Compound & Symmetry & Case & Functional & Result & experiment \\
\hline
BaGeO3 & P63mc, no. 186 & - & PBEsol & density 6.077 g/cm³; mean distance to the nearest neighbour 2.090 Å; lattice constant a 5.732 Å; lattice constant c 4.955 Å; shortest distance from Ba to another atom 2.792 Å & BaGeO3 (hexagonal): density = 4.73 g/cm³ \\
rock-salt BaSe & Fm-3m & - & PBE & density 4.869 g/cm³; mean distance to the nearest neighbour 3.329 Å; lattice constant a 6.657 Å; mean distance from the Ba site to its 6 nearest neighbours 3.329 Å & density = 5.02 g/cm³ (cubic, 298 K), a = 6.59 Å (powder, X-ray diffraction) \\
In5P3As2 & R3m & - & PBE & density 4.899 g/cm³; mean distance to the nearest neighbour 2.600 Å; lattice constant a 4.278 Å; lattice constant c 52.41 Å; mean distance from the In site to its 4 nearest neighbours 2.620 Å & - \\
ZnSn3O4 & P4mm, no. 99 & - & PBE+D3(BJ) & density 5.860 g/cm³; mean distance to the nearest neighbour 2.157 Å; lattice constant a 3.871 Å; lattice constant c 9.181 Å; mean distance from the Zn site to its 4 nearest neighbours 2.008 Å & - \\
Zn2Ta2O7 & Fd-3m, no. 227 & - & PBEsol & density 7.643 g/cm³; mean distance to the nearest neighbour 2.021 Å; lattice constant a 10.17 Å; mean distance from the Zn site to its 2 nearest neighbours 2.201 Å & - \\
CaAlGaSe4 & I-4 & - & PBEsol & density 4.215 g/cm³; mean distance to the nearest neighbour 2.471 Å; lattice constant a 6.581 Å; lattice constant c 8.234 Å; mean distance from the Ca site to its 4 nearest neighbours 2.949 Å & - \\
ScGa2Y3N6 & C2/m, no. 12 & - & r2SCAN & density 5.967 g/cm³; mean distance to the nearest neighbour 2.278 Å; lattice constant a 5.728 Å; lattice constant b 9.881 Å; lattice constant c 5.607 Å; β of the conventional cell 110.2 ° & - \\
SrSc2PbO6 & R32, no. 155 & - & PBE & density 5.865 g/cm³; mean distance to the nearest neighbour 2.112 Å; lattice constant a 5.744 Å; lattice constant c 14.29 Å; mean distance from the Pb site to its 3 nearest neighbours 2.134 Å & - \\
Ru3Zr2N5 & R-3m, no. 166 & - & LDA & density 9.215 g/cm³; mean distance to the nearest neighbour 2.139 Å; lattice constant a 3.245 Å; lattice constant c 32.95 Å; mean distance from the Ru site to its 6 nearest neighbours 2.128 Å & - \\
Mo2SSe3 & P-3m1 & P-3m1 order with 20% unlike pairs & PBE+D3(BJ) & density 6.681 g/cm³; mean distance to the nearest neighbour 2.486 Å; lattice constant a 3.244 Å; lattice constant c 25.13 Å & - \\
BaSrHfZrO6 & F-43m & - & r2SCAN & density 6.825 g/cm³; mean distance to the nearest neighbour 2.244 Å; lattice constant a 8.315 Å; mean distance from the Zr site to its 6 nearest neighbours 2.090 Å & - \\
rock-salt HfN & Fm-3m & - & r2SCAN & density 13.93 g/cm³; mean distance to the nearest neighbour 2.256 Å; lattice constant a 4.511 Å; mean distance from the N site to its 6 nearest neighbours 2.256 Å & density = 13840 kg/m³, a = 4.525 Å (rock-salt) \\